formula	space group	system	method	result	experiment
orthorhombic InBaSb	#62	-	r²SCAN+rVV10	E_f -0.92 eV atom⁻¹	-
triclinic CuV2O6 (copper(II) metavanadate)	#2	start: r²SCAN	spin-polarised G₀W₀@r²SCAN	energy of the lowest unoccupied d state above the CBM (G0W0 from r2SCAN) 0.00 eV	-
chalcopyrite copper aluminium disulphide	#122	-	DFT (r2SCAN)	average volume per atom 18.3 Å^3/atom	volume 18.38 Å³/atom (diffraction)
monoclinic Hf3Sr2O8	#12	-	r²SCAN with the gap of HSE06, with independent particles	film extinction coefficient at 365 nm 0.00; Re(ñ) of the film at 365 nm 2.05	-